We ran DFT (PBEsol) on ordered PbZr₀.₅Hf₀.₅O₃ in Amm2, orthorhombic and found that its E_form is -2.61 eV atom⁻¹.

We ran rev-vdW-DF2 on Sn4STe7 in P3m1 and found that its E_form is -0.07 eV atom⁻¹.

When scheelite-type YVO4 in I41/a is calculated with DFT (PBEsol), the E_form is -3.10 eV atom⁻¹.

When TaSbS₅ in I4mm, tetragonal is calculated with DFT (PBE) (remark: doubtful: it includes the strain energy of another functional's geometry), the E_form is -0.17 eV atom⁻¹.

When La₃TiAl₂O₉ in P4/mmm, tetragonal is calculated with DFT (PBE) (remark: doubtful: it includes the strain energy of another functional's geometry), the E_form is -3.21 eV atom⁻¹.

We ran SevenNet-l3i5 (machine-learned potential) on CsLaIrO₄ in I4mm, tetragonal and found that its E_form is -1.69 eV atom⁻¹.

We ran vdW-DF-cx on Fe4SeTe3 in P4mm and found that its E_form is 0.02 eV atom⁻¹.

When EuInAlO₄ in C2, monoclinic is calculated with PBE+U, the E_form is -2.75 eV atom⁻¹.

We ran MACE-MPA-0 (machine-learned potential) on ordered Sc₀.₅In₀.₅N in P3m1, trigonal and found that its E_form is -0.82 eV atom⁻¹.

When Zn₃CTe in Pmmm, orthorhombic is calculated with MACE-MPA-0 (machine-learned potential), the E_form is 0.35 eV atom⁻¹.

When Sr₂PbSnO₆ in P4/mmm, tetragonal is calculated with MACE-MPA-0 (machine-learned potential), the E_form is -2.04 eV atom⁻¹.

When rock-salt indium phosphide in Fm3̄m, cubic is calculated with DFT (LDA), the E_form is -0.05 eV atom⁻¹. In experiments on InP (F-43m), the formation enthalpy is -75 kJ/mol (298 K, thermochemical tables).

When 1T'-molybdenum ditelluride is calculated with DFT (LDA) (remark: doubtful: it includes the strain energy of another functional's geometry), the E_form is -0.22 eV atom⁻¹. As measured, MoTe2 (P21/m) has a formation enthalpy of -84 kJ/mol, or -0.2902 eV/atom (powder, 298.15 K, quoted from O'Hare and Hope).

When TiMoSe2 in P-3m1 is calculated with DFT (PBEsol) (remark: doubtful: it includes the strain energy of another functional's geometry), the E_form is -0.57 eV atom⁻¹.

When Ga₂Ge₂O₇ in Fd3̄m, cubic is calculated with MS2 (remark: doubtful: it includes the strain energy of another functional's geometry), the E_form is -1.59 eV atom⁻¹.

We ran PET-OMAD-S+D3(BJ) (machine-learned potential) on GaAl₆NAs₆ in Imm2, orthorhombic and found that its E_form is -0.38 eV atom⁻¹.

We ran SevenNet-0 (machine-learned potential) on CoPt₃Al₆ in P3m1, trigonal and found that its E_form is -0.87 eV atom⁻¹.

When TiNiSi₄ in P2/c, monoclinic is calculated with DFT (PBE) (remark: doubtful: it includes the strain energy of another functional's geometry), the E_form is -0.27 eV atom⁻¹.

We ran PET-OMAD-S (machine-learned potential) on Ti₅Mo₂C₃N₄ in Imm2, orthorhombic and found that its E_form is -1.22 eV atom⁻¹.

We ran DFT (LDA) on Hf₂N₂O in P1̄, triclinic (remark: doubtful: it includes the strain energy of another functional's geometry) and found that its E_form is -2.51 eV atom⁻¹.

We ran PBE+D3(BJ) on Ca₂SnSb in Amm2, orthorhombic (remark: doubtful: it includes the strain energy of another functional's geometry) and found that its E_form is -0.76 eV atom⁻¹.

We ran rev-vdW-DF2 on PbSi₃C₂Ge₂ in R3m, rhombohedral and found that its E_form is 0.21 eV atom⁻¹.

We ran PET-OMAD-S (machine-learned potential) on Ga4PAs3 in R3m and found that its E_form is -0.33 eV atom⁻¹.

When HfNbO₄ in R3̄m, rhombohedral is calculated with MACE-MPA-0 (machine-learned potential), the E_form is -3.05 eV atom⁻¹.

We ran DFT (LDA) on Hg₃Zn₃STe₅ in P3m1, trigonal (remark: doubtful: it includes the strain energy of another functional's geometry) and found that its E_form is -0.25 eV atom⁻¹.

When TlAlAs₂ in P4/mmm, tetragonal is calculated with DFT (PBE), the E_form is 0.05 eV atom⁻¹.

We ran DFT (PBE) on CsCl-type LaHg and found that its E_form is -0.51 eV atom⁻¹.

When PbAs₂O₆ in P3̄1m, trigonal is calculated with DFT (PBEsol), the E_form is -1.23 eV atom⁻¹.

When Sr2CdAlBi4 in I-4m2 is calculated with DFT (LDA), the E_form is -0.45 eV atom⁻¹.

We ran PBE+D3(BJ) on ordered AuI₀.₅Br₀.₅ in I4₁md, tetragonal and found that its E_form is -0.16 eV atom⁻¹.

When Na₂PbSnO₄ in P6̄m2, hexagonal is calculated with PBE+D3(BJ) (remark: doubtful: it includes the strain energy of another functional's geometry), the E_form is -1.41 eV atom⁻¹.

When ordered ZnHf₀.₅Ti₀.₅O₃ in C2/m, monoclinic is calculated with MACE-MPA-0 (machine-learned potential), the E_form is -2.64 eV atom⁻¹.